[PBEsol] Ge3Si3N8 (P-6, no. 174), under biaxial strain of -1.2% in the (0001) plane: lowest Γ-point phonon frequency excluding acoustic modes (imaginary reported as negative) = 131.5 cm^-1, direction-averaged optical dielectric constant = 4.696
[PBEsol] antiperovskite InSc3C: bulk modulus B = 106 GPa
[SevenNet-l3i5 (machine-learned potential)] BiNaO2 (P4mm, no. 99) (remark: doubtful: it relaxed to a cell whose proportions differ from the given one's by over 8%): V/N = 16.9 A^3/atom [experimental value: BiNaO2 (C2/c): volume 15.60 Å³/atom (diffraction)]
[PBEsol] CuInH2O2 (C2, no. 5), at a pressure of 8 GPa: N(E) within ~0.2 eV of E_F = 0.104 states/eV per atom
[PET-OMat-S (machine-learned potential)] MoTiSr3O7 (I4mm, no. 107), under biaxial strain of +2% in the (100) plane: strain energy per atom = 7.934 meV per atom, half-trace of the in-plane stress tensor (compression negative) = 4.563 GPa
[PBE+D3(BJ)] TiPtTe4 (P2/m): ρ = 8.190 g/cm^3, average nearest-neighbor distance = 2.723 Å, unit-cell parameter a = 5.820 Å, b-axis lattice constant = 3.912 Å, cell length c = 6.708 Å, cell angle beta (conventional cell) = 90.48 degrees
[r2SCAN] W4TaCN4 (P-6m2, no. 187), under biaxial strain of +2% in the (0001) plane (remark: doubtful: the k-mesh, or the interpolation on it, may be too coarse): N(E) within ~0.2 eV of E_F = 0.390 states/eV per atom
[r2SCAN] Al5InAs2Sb4 (P3m1, no. 156): hole effective mass (harmonic mean over directions) = 0.188 m0
[PBE] KRuO4 (I41/a): E_form = -1.17 eV/atom
[PET-MAD-S 1.6+D3(BJ) (machine-learned potential)] RuAsP (Pmn21, no. 31), under uniaxial strain of -2.25% in the [001] direction: strain energy per atom = 9.019 meV per atom, uniaxial tensile stress (negative in compression) = -8.491 GPa
[PBE] SnGeO4 (I41md, no. 109), under biaxial strain of +3% in the (001) plane: V/N = 11.6 A^3/atom
[PET-OMat-S (machine-learned potential)] Al4NiCu3 (R3, no. 146): bulk modulus B = 124 GPa
[PBE] HfNbSi2 (Cmmm): ρ = 8.143 g/cm^3, average nearest-neighbor distance = 2.642 Å, unit-cell parameter a = 3.719 Å, b-axis lattice constant = 4.717 Å, cell length c = 7.616 Å, mean distance between the niobium site and the 12 closest atoms = 2.874 Å
[optB88-vdW] W2ZrN3 (P-3m1, no. 164): V/N = 10.8 A^3/atom
[PBE] SnMg2SiO6 (R3, no. 146): V/N = 10.3 A^3/atom
[LDA] Ge3Si7 (Imm2, no. 44), at a pressure of 4 GPa: calculated band gap = 0.32 eV [experimental value: Si0.7Ge0.3 (alloy, amorphous): optical gap 1.5 eV (film, hydrogenated (a-SiGe:H), Tauc plot)]
[LDA] GaCa3 (Fm-3m, no. 225): N(E) within ~0.2 eV of E_F = 0.726 states/eV per atom, mean carrier speed at the Fermi energy = 3.587 10⁵ m/s
[MACE-MPA-0 (machine-learned potential)] CuFeP2O7 (C2): bulk modulus B = 89 GPa
[revTPSS] SnMg2SiN4 (C2, no. 5): conduction-band effective mass = 0.23 m0
[PBE] CuCo5 (P-6m2, no. 187), under biaxial strain of +3% in the (0001) plane: unit-cell parameter a = 2.572 Å, cell length c = 12.03 Å, ρ = 8.635 g/cm^3, average nearest-neighbor distance = 2.465 Å, smallest first-neighbour distance of cobalt = 2.436 Å, longest Co bond length in the first coordination shell = 2.572 Å
[PBEsol] La2TiNiO6 (P4/mmm): N(E) within ~0.2 eV of E_F = 0.182 states/eV per atom, DOS spin polarization near E_F = 5.61 %, maximum atom-resolved spin moment = 0.482 Bohr magnetons [experimental value: La2TiNiO6 (P21/c): ordered moment 2.05 μB (for Ni, 1.5 K, neutron powder diffraction)]
[r2SCAN+rVV10] GaN (P63/mmc, no. 194), at a pressure of 1.5 GPa: conduction-band effective mass = 0.20 m0 [experimental value: GaN (wurtzite, P63mc) at ambient pressure: electron mass 0.2 m_e]
[PBEsol] Mg4SeTe3 (I-42m): hole effective mass (harmonic mean over directions) = 0.435 m0
[PBE] SnTiPb2O6 (Pmm2, no. 25), lattice fixed to that of Pb2ZrSnO6: hole effective mass (harmonic mean over directions) = 0.790 m0